Calculated properties

Kr (krypton) (space group Pm-3n, #223)
functional: r²SCAN+D3(BJ)
volume: 49.4 Å³/atom

Zr2CO (space group R-3m, #166), uniaxial strain ∥ [0001]: +0.5%
functional: DFT-HSE06
volume: 12.5 Å³/atom

Sr2CdSi (space group Amm2, #38)
functional: MS2
volume: 31.6 Å³/atom

Ag2Cu3Al2 (space group C2/m, #12), uniaxial strain ∥ [001]: -1%
functional: DFT-r2SCAN
volume: 13.9 Å³/atom

GaGeO3 (space group P-31m, #162), uniaxial strain ∥ [11-20]: -2.4%
functional: DFT-PBEsol
volume: 12.4 Å³/atom

SnGeSi4 (space group P3m1, #156)
functional: DFT (LDA)
volume: 22.4 Å³/atom

L11 PdAg
functional: HISS
volume: 16.4 Å³/atom

LaGaAsF (space group P4/nmm)
functional: DFT-HSE06
volume: 20.7 Å³/atom

ZnPdNiIn (space group F-43m)
functional: DFT-r2SCAN
volume: 14.7 Å³/atom

CdZn4Se2Te3 (space group R3m, #160)
functional: SevenNet-l3i5 (machine-learned potential)
volume: 28.4 Å³/atom

TiNiSb (space group P63mc)
functional: DFT-PBEsol
volume: 16.1 Å³/atom
experiment: TiNiSb (F-43m): volume = 16.87 Å³/atom (diffraction)

monoclinic sodium azide
functional: DFT-HSE06
volume: 14.9 Å³/atom